{"compound": "Ti-Ta-Co-Al compound Ti2TaCo6Al3", "space_group": "Pmm2", "method": "LDA", "remark": "doubtful: it includes the strain energy of another functional's geometry", "formation energy [eV/atom]": -0.41}
{"compound": "GeBiInSe4", "system": "isolated sheet", "method": "MACE-MPA-0 (machine-learned potential)", "formation energy [eV/atom]": -0.39}
{"compound": "ordered Mg0.5Zn0.5Sn0.5Ge0.5O3", "space_group": "R3", "method": "r2SCAN", "formation energy [eV/atom]": -2.03}
{"compound": "beta-tantalum heminitride", "method": "PBEsol", "formation energy [eV/atom]": -1.07, "measured": "formation enthalpy = -270.7 kJ/mol (298.15 K, combustion bomb calorimetry)"}
{"compound": "Nb3WC4 (niobium tungsten carbide)", "space_group": "Pm-3m", "method": "PBEsol", "formation energy [eV/atom]": -0.43}
{"compound": "Au-Ag-In compound Au3AgIn", "space_group": "P3m1", "method": "PBE", "formation energy [eV/atom]": -0.07}
{"compound": "zinc-blende tin monocarbide", "method": "r2SCAN", "remark": "doubtful: it includes the strain energy of another functional's geometry", "formation energy [eV/atom]": 0.69}
{"compound": "TaNb2C3", "space_group": "Immm", "method": "WC", "remark": "doubtful: it includes the strain energy of another functional's geometry", "formation energy [eV/atom]": -0.66}